First-principles data

Measurements on CaZnOS (P63mc) find a band gap of 4.27 eV (powder, diffuse reflectance). LDA predicts that CaZnOS (P63mc) has a calculated direct gap Eg,dir of 2.648 eV.
optPBE-vdW gives Zr2Mn3Al (R-3m) (pressure: 5 GPa) a V/N of 14.6 Å^3/atom.
MS2 predicts that TiCoGe (P-62m) has an electronic DOS in a window of about ±0.2 eV centered on the Fermi energy of 0.533 states/eV per atom, a spin polarisation near the Fermi level of -5.75 % and a highest spin magnetic moment among all atomic sites of 0.918 μ_B.
HSE gives Ir5Al7 (P3m1) (in the unit cell of Ir5Co7) a calculated band-gap energy of 0.00 eV.
r²SCAN predicts that Al3BN4 (P-6m2) has an a-axis length of 3.166 Å, a theoretical density of 3.416 g cm⁻³ and a ⟨dNN⟩ of 1.828 Å.
In the lab, unstrained Pu (γ, orthorhombic, Fddd) shows a band gap of 0 eV (metallic, no gap). GGA-PBEsol predicts that Pu (Fddd) (ε_biax = +2.4% in the (010) plane) has a calculated band-gap energy of 0.00 eV.
GGA-PBEsol predicts that Li3BiSe4 (I-42m) has an E_form of -0.65 eV/atom.
GGA-PBEsol predicts that WInO4 (Cmmm) (ε_[010] = -1%, uniaxial) has an electronic DOS in a window of about ±0.2 eV centered on the Fermi energy of 0.213 states/eV per atom, a total energy per atom referenced to zero strain of 1.112 meV per atom and a uniaxial normal stress (compression negative) of -2.715 GPa.
r²SCAN gives Sr8CuN4 (R-3m) an electronic DOS in a window of about ±0.4 eV centered on the Fermi energy of 0.249 states/eV per atom.
r2SCAN0 predicts that AgCuInGaSe4 (I-4) (ε_biax = +2% in the (100) plane) has a calculated direct gap Eg,dir of 1.887 eV.
BLYP predicts that monoclinic BaBiO3 (C2/m) (+5.4% shear deformation between [010] and [100]) has a calculated band-gap energy of 0.00 eV.
GGA-PBEsol predicts that Zr3Pt2NiSi3 (P3m1) has an elastic stiffness c13 of 112.1 GPa, an elastic stiffness c33 of 272.2 GPa, an elastic stiffness c44 of 70.19 GPa, a ν (Hill average) of 0.310, a polycrystalline longitudinal sound velocity of 5.571 km/s and a speed of sound (shear waves, polycrystal) of 2.926 km/s.
GGA-PBEsol gives Mg2HgZnS4 (R3m) (30% unlike-species pairs, R3m ordering) a V/N of 22.4 Å^3/atom.
r²SCAN predicts that Pt3PdSe8 (R-3m) (+5.4% shear strain between [11-20] and [0001]) has a calculated band-gap energy of 0.00 eV.
GGA-PBEsol gives Y2ScInN4 (I-4m2) an absorption edge at α = 10 μm⁻¹ of 1.746 eV, a reflectivity at 589 nm of 33.13 %, a refractive index n (λ = 589 nm) of 3.587, a k at 589 nm of 0.645, a refractive index n (λ = 193 nm) of 2.347 and a k at 193 nm of 1.710.
HSE12 predicts that rutile VO2 (P42/mnm) (-2.25% uniaxial strain along [110]) has a highest spin magnetic moment among all atomic sites of 0.888 μ_B.
In experiments on MgTiO3 (R-3), the volume is 10.26 Å³/atom (diffraction). HSE gives lithium niobate-type MgTiO3 a V/N of 10.1 Å^3/atom.
Experiment gives unstrained ZnS (wurtzite, P63mc) a hole mass of 0.6 m_e. LDA predicts that 8H-ZnS (ε_biax = +1.2% in the (11-20) plane) has a hole effective mass (harmonic mean over directions) of 0.410 mₑ.
r²SCAN gives CuHg2InS4 (Cm) a theoretical density of 6.233 g cm⁻³, a ⟨dNN⟩ of 2.407 Å, an a-axis length of 15.09 Å, a unit-cell edge length b of 4.039 Å, a cell length c of 6.961 Å and a cell angle beta (conventional cell) of 117.3 °.
r²SCAN predicts that CaLaCu2Si4 (Amm2) has an electronic DOS in a window of about ±0.2 eV centered on the Fermi energy of 0.307 states/eV per atom.
r²SCAN gives Zr2TiCo3Cu6 (Cmmm) an E_form of -0.09 eV/atom.
r²SCAN gives AuAlTe2 (I-42d) a bulk elastic modulus of 56 GPa.
GGA-PBEsol gives NpCu4Al8 (I4/mmm) ((001) in-plane biaxial strain of +4.5%, no out-of-plane cell relaxation) (remark: doubtful: the result may have an error that comes from the set-up or the analysis) a highest spin magnetic moment among all atomic sites of 3.748 μ_B.
MACE-MPA-0 (machine-learned potential) predicts that GaB4NP4 (R3m) has an elastic stiffness c44 of 54.64 GPa, a ν (Hill average) of 0.352, an empirically predicted hardness HV of 7.672 GPa, a polycrystalline longitudinal sound velocity of 7.891 km/s, a speed of sound (shear waves, polycrystal) of 3.767 km/s and an elastic Debye temperature θD of 556.6 K.